DFT results

Compound, Symmetry, Case, Theory, Remark, Result, lab value
rhombohedral BiSb2Te4, "R-3m, No. 166", -, HSE06+D3(BJ), -, theoretical band gap 0.0 eV, -
monoclinic Cu3Co, "C2/m, No. 12", "(010) slab, slab thickness = 6.1 Å", HSE, -, theoretical band gap 0.0 eV, -
stannite copper cadmium tin selenide, -, "Cr-for-Cu substitution (Cr_{Cu}), 1 of 10 replaced", B1WC, "doubtful: the k-mesh, or the interpolation on it, may be too coarse", theoretical widest gap near the Fermi level 0.603 eV; theoretical gap between filled and empty levels 0.603 eV; net spin moment of the cell 3 μB; largest spin moment on one atom 3.720 μB, undoped Cu2CdSnSe4 (I-42m): band gap 0.96 eV
rhombohedral CoCdC2O6, "R-3, No. 148", "neutral C antisite on the Cd site (C_{Cd}), 40-atom cell, chemical potentials of the pure elements", r²SCAN, -, defect formation energy 7.5 eV, -
trigonal ordered Ga0.25Al0.75As, "P3m1, No. 156", "neutral Ga antisite on the As site (Ga_{As}) (site 4 of 4), simulation box of 32 atoms", r²SCAN, -, theoretical gap between filled and empty levels 0.000 eV, -
Cu2HgSiSe2Te2, Fmm2, -, GGA-PBEsol, -, bulk modulus 61 GPa, -
cubic GaMn2V, "Fm-3m, No. 225", "(110) slab, slab thickness = 8.1 Å", r²SCAN, doubtful, theoretical band gap 0.0 eV, -
monoclinic PtTeSe4, "C2/m, No. 12", "2D slab, 3L", LDA, -, density of states within about 0.2 eV of the Fermi level 0.223 states/eV per atom, -
monoclinic CdAg2GeTe2S2, "C2, No. 5", -, HSE, -, volume 28 Å³ per atom, -
cubic Cr4TaSc, "F-43m, No. 216", -, PET-OMat-S (machine-learned potential), -, shear modulus (Hill average) 64.70 GPa; Young's modulus (Hill average) 174.5 GPa; elastic constant C11 265.8 GPa; elastic constant C12 155.8 GPa; elastic constant C44 72.13 GPa; Poisson's ratio (Hill average) 0.349, -
Ba4PdAu, C2/c, "(001) surface, 12.7 Å film", HSE, -, density of states within about 0.2 eV of the Fermi level 0.750 states/eV per atom, -
orthorhombic Co4Ir3, "Imm2, No. 44", -, GGA-PBEsol, not the ground state, lattice constant a 2.615 Å; lattice constant b 3.589 Å; lattice constant c 17.96 Å; density 16.01 g/cm³; mean distance to the nearest neighbour 2.482 Å; mean distance from Ir to its 12 nearest neighbours 2.596 Å, -
trigonal ScRbGeCl6, "P312, No. 149", -, r²SCAN, -, volume 31 Å³ per atom, -
Ca4AuZn, P4/mmm, -, r2SCAN+D3(BJ), -, density of states within about 0.4 eV of the Fermi level 0.750 states/eV per atom, -
α-strontium cyanamide, -, "Ge-for-N substitution (Ge_{N}) (site 1 of 2), 1 of 16 replaced", r2SCAN+D3(BJ)-ATM, -, net spin moment of the cell 1 μB; largest spin moment on one atom 0.105 μB, -
hexagonal Co6ZrSi6, "P6/mmm, No. 191", "(10-11) slab, slab thickness = 11.0 Å", MACE-MPA-0 (machine-learned potential), -, surface energy 2.1 J/m², -
monoclinic GaIn3TeS3, "Pm, No. 6", -, MACE-MPA-0+D3(BJ) (machine-learned potential), doubtful: it relaxed to a cell whose proportions differ from the given one's by over 8%, shear modulus (Hill average) 14.52 GPa; Young's modulus (Hill average) 37.88 GPa; Poisson's ratio (Hill average) 0.305, -
CuAsO4, I41md, "(110) surface, 9.0 Å film", rSCAN, -, electron affinity 7.7 eV, -
tetragonal Cu2Hf, "I4/mmm, No. 139", "(110) slab, slab thickness = 11.5 Å", v2-sregTM, -, theoretical band gap 0.0 eV, -
tetragonal SnAl2Ag9, "P4/mmm, No. 123", "Ga-for-Al substitution (Ga_{Al}), 1 of 4 replaced", GGA-PBEsol, -, density of states within about 0.4 eV of the Fermi level 0.299 states/eV per atom, -
hexagonal NaGeP, "P6_3mc, No. 186", "(11-20) slab, slab thickness = 5.4 Å", HSE, -, theoretical band gap 1.5 eV, -
Li4SrBi2, R-3m, "(11-20) surface, 4.8 Å film", HSE, -, mean distance to the nearest neighbour 2.806 Å; distance between the film's outermost nuclei 2.708 Å; shortest distance between two atoms 2.700 Å, -
monoclinic Hg2As3Br, "C2/c, No. 15", -, r2SCAN+D3(BJ), -, theoretical smallest direct gap 1.407 eV, -
monoclinic Zr3Hf2ScN6, "C2/m, No. 12", "(010) slab, slab thickness = 4.8 Å", HISS, -, work function 3.2 eV, -